Li2BaMnV2O8 [P-3], neutral antisite vanadium on the Li sublattice, cell size N_atoms = 42 by HSE06 hybrid DFT => calculated widest gap near the Fermi level 1.485 eV, calculated gap between filled and empty levels 0.505 eV, net spin moment of the cell 19 μB, largest spin moment on one atom 4.387 μB
Ba3In2P4 [C2/c] by HISS+SOC => calculated widest gap near the Fermi level 2.067 eV, calculated gap between filled and empty levels 2.067 eV
Fr2RbSb [P63/mmc] by r2SCANh => calculated widest gap near the Fermi level 0.460 eV, calculated gap between filled and empty levels 0.460 eV
SrW2O6 [C2/m] by DD-r2SCANH => calculated widest gap near the Fermi level 3.256 eV, calculated gap between filled and empty levels 3.256 eV
Al4P3As [Pmm2], Pb substituting for Al (next to 4 P), 1 in 16 by HISS => calculated widest gap near the Fermi level 1.334 eV, calculated gap between filled and empty levels 0.377 eV, net spin moment of the cell 1 μB, largest spin moment on one atom 0.125 μB
TaAt4 [C2/m] by HSE06+D3(BJ) => calculated widest gap near the Fermi level 0.759 eV, calculated gap between filled and empty levels 0.759 eV
NbGa5Se9 [P1], close dopant pair by WC => calculated widest gap near the Fermi level 0.559 eV, calculated gap between filled and empty levels 0.559 eV
InGaAl2P4 [P-4m2], substitutional Pb impurity at the Al site (PbAl) (site 3 of 3), 1-in-8 replacement by HSE06 hybrid DFT => calculated widest gap near the Fermi level 0.993 eV, calculated gap between filled and empty levels 0.000 eV
YAG (YAG) [Ia-3d], substitutional Hf impurity at the Y site (HfY), 1-in-12 replacement by DD-RSH-CAM => calculated widest gap near the Fermi level 5.591 eV, calculated gap between filled and empty levels 2.542 eV, net spin moment of the cell 1 μB, largest spin moment on one atom 0.601 μB; vs experiment: undoped Y3Al5O12 (garnet, Ia-3d): optical gap 6.2 eV (approximate, ultraviolet absorption)
Ba2In2O5 (barium indate) [Ima2] by r2SCAN+D3(BJ)-ATM => calculated widest gap near the Fermi level 1.408 eV, calculated gap between filled and empty levels 1.408 eV; vs experiment: optical gap 2.94 eV (at an unstated temperature, by diffuse reflectance spectroscopy, on a polycrystal)
Sn3GeO5 [P21], neutral Sn vacancy (VSn) (site 3 of 3), cell size N_atoms = 36 by r2SCAN meta-GGA => calculated widest gap near the Fermi level 1.531 eV, calculated gap between filled and empty levels 1.531 eV
SrI4 [P-1] by mTASK => calculated widest gap near the Fermi level 2.401 eV, calculated gap between filled and empty levels 2.401 eV
Ba2MgAs2 [Cmc21], substitutional Cs impurity at the Ba site (CsBa) (7-fold site), 1-in-12 replacement by HSE06 hybrid DFT (remark: doubtful: the k-mesh, or the interpolation on it, may be too coarse) => calculated widest gap near the Fermi level 1.420 eV
laitakarite (Bi4Se3), substitutional W impurity at the Bi site (WBi) (3-fold site), 1-in-16 replacement by Hartree-Fock (remark: doubtful: the k-points may have missed a band edge, or a crossing of bands) => calculated widest gap near the Fermi level 2.560 eV, calculated gap between filled and empty levels 2.560 eV
InAl3PAs3 [R3m], substitutional Cd impurity at the In site (CdIn), 1-in-4 replacement by vdW-DF-cx => calculated widest gap near the Fermi level 1.205 eV, calculated gap between filled and empty levels 0.000 eV
orthorhombic perovskite scandium aluminate, substitutional C impurity at the O site (CO) (site 1 of 2), doped with 4.17% carbon by DFT (PBEsol) (remark: doubtful) => calculated widest gap near the Fermi level 2.026 eV
Na2CdGe2S6 [Cc], substitutional Mg impurity at the Cd site (MgCd), 1-in-4 replacement by r2SCAN+D3(BJ) => calculated widest gap near the Fermi level 2.835 eV, calculated gap between filled and empty levels 2.835 eV
Ge2Bi2S2Te3 [R3m] by HSE06 hybrid DFT => calculated widest gap near the Fermi level 0.773 eV, calculated gap between filled and empty levels 0.773 eV
Cd10SSe5Te4 [P1], neutral Se vacancy (site 5 of 5), 40-atom cell by HSE06 hybrid DFT => calculated widest gap near the Fermi level 1.187 eV, calculated gap between filled and empty levels 1.187 eV
Ag3TaSSe3 [R3m], neutral Ag interstitial, 32-atom cell by DFT (PBEsol) => calculated widest gap near the Fermi level 1.103 eV, calculated gap between filled and empty levels 0.000 eV
BeAgVO4 [I-4], neutral Ag vacancy (Vac(Ag)), cell size N_atoms = 35 by DSH (remark: doubtful: the k-mesh, or the interpolation on it, may be too coarse) => calculated widest gap near the Fermi level 4.210 eV, calculated gap between filled and empty levels 0.519 eV
SrPO3F (strontium monofluorophosphate) [P21/c], substitutional S impurity at the F site (SF), 1-in-4 replacement by r2SCAN meta-GGA => calculated widest gap near the Fermi level 4.471 eV
Cd8SeTe7 [R3m] by HISS => calculated widest gap near the Fermi level 1.646 eV, calculated gap between filled and empty levels 1.646 eV
MgCu2SiS4 [Pmn21], Be substituting for Si, 1 in 4 by DFT (PBEsol) => calculated widest gap near the Fermi level 1.875 eV, calculated gap between filled and empty levels 0.000 eV; vs experiment: undoped MgCu2SiS4 (orthorhombic, Pmn21): band gap 3.2 eV
CaThBr6 [Pmma], Ce substituting for Th, 25% Ce by RS-DDH => calculated widest gap near the Fermi level 1.820 eV, calculated gap between filled and empty levels 1.820 eV
KMgCl3 (potassium magnesium chloride) [P4/mbm] by RS-DDH => calculated widest gap near the Fermi level 7.734 eV, calculated gap between filled and empty levels 7.734 eV
In8P3As5 [R3m] by HSE06 hybrid DFT => calculated widest gap near the Fermi level 0.617 eV, calculated gap between filled and empty levels 0.617 eV
CdSnO2 [Pm], neutral Cd vacancy (VCd) (site 3 of 3), cell size N_atoms = 24 by rev-vdW-DF2 => calculated widest gap near the Fermi level 0.565 eV, calculated gap between filled and empty levels 0.565 eV
ScAs3S6 [P21/m] by DD-r2SCANH => calculated widest gap near the Fermi level 1.262 eV, calculated gap between filled and empty levels 1.262 eV
CaAg2GeF8 [Cmmm], neutral F vacancy (3-fold site), 24-atom cell by DD-RSH-CAM => calculated widest gap near the Fermi level 3.322 eV, calculated gap between filled and empty levels 2.810 eV, net spin moment of the cell 1 μB, largest spin moment on one atom 0.096 μB
SnSb2Te4 [R-3m], Y substituting for Sb, 25% Y by rVV10 => calculated widest gap near the Fermi level 0.333 eV, calculated gap between filled and empty levels 0.333 eV
LiCa3SbO6 [R-3c] by HSE06 hybrid DFT => calculated widest gap near the Fermi level 5.510 eV, calculated gap between filled and empty levels 5.510 eV